Computed values

With hybrid DFT (HSE06), we obtain for TlSbO3 [Fd-3m] a computed lowest direct bandgap of 1.36 eV.
Calculations on Rh2GeTe2 [P63/mmc] with r2SCAN+rVV10 yield a volume of 21 Å³ per atom.
With r2SCAN+U, we obtain for K2MnO4 [Fd-3m] a net magnetic moment μ of 0.1 Bohr magnetons per atom.
Calculations on CrRuP [Pnma] with DFT (LDA) yield a largest site-resolved magnetic moment of 1.75 Bohr magnetons, a saturation magnetisation μ_0M_s of 0.00 T, an absolute spin polarisation at the Fermi level of 0.0 % and a ferromagnetic stabilization energy relative to the lowest competing magnetic order of -49 meV per magnetic atom.
With DFT (r2SCAN), we obtain for CaWN2 [P63/mmc] a formation energy per atom of -1.1 eV atom⁻¹.
Calculations on Re2MnNiSi2 [Cmcm] (without spin polarization) with DFT (r2SCAN) yield a computed energy band gap of 0.0 eV.
Calculations on Ti2Pt3Sn3 [P6_3/mcm] (without spin polarization) with DFT (r2SCAN) yield a volume of 19 Å³ per atom.
With hybrid DFT (HSE06), we obtain for NaSnAs [R3m] a computed lowest direct bandgap of 1.18 eV. Measurements on NaSnAs (P63mc) find a smallest direct gap of 0.76 eV (powder, diffuse reflectance).
With r2SCAN+rVV10, we obtain for TlPrHgTe3 [Cmcm] a theoretical density of 7.62 g cm⁻³ and an E_compound − E_competing phases of 5 meV atom⁻¹.
With rev-vdW-DF2, we obtain for ScMoBe4 [P-6m2] a volume of 11 Å³ per atom.
Calculations on GeAs2Te [R-3m] with r2SCAN+rVV10 yield a volume of 25 Å³ per atom.
With DFT-PBE, we obtain for BaSiOSe2 [P212121] a formation energy per atom of -1.8 eV atom⁻¹.
With DFT (r2SCAN), we obtain for NaTiF4 [Cmmm] a formation energy per atom of -3.5 eV atom⁻¹.
With DFT (r2SCAN), we obtain for D024 TiPt3 [P63/mmc] a theoretical density of 17.44 g cm⁻³, an E_compound − E_competing phases of -65 meV atom⁻¹, an E_coh per atom of 6.35 eV atom⁻¹ and an electronic DOS g(EF) of 0.24 per eV per atom.
With DFT (r2SCAN), we obtain for Ca2NI [P63/mmc] a net magnetic moment μ of 0.0 Bohr magnetons per atom.
With DFT-PBE, we obtain for Rb3AuGe4 [Pmmn] a net magnetic moment μ of 0.0 Bohr magnetons per atom.